Computed values

* Na₄Br₃Cl (Pm3̄m, no. 221): LDA electron effective mass m* 0.32 m_0
* BaSe₃ (P4̄2₁m, no. 113), +1.5% [100] uniaxial strain: PET-OMat-S (machine-learned potential) cell volume per atom 29.8 Å³/atom [experiment: unstrained BaSe3 (P-421m): volume 28.15 Å³/atom (diffraction)]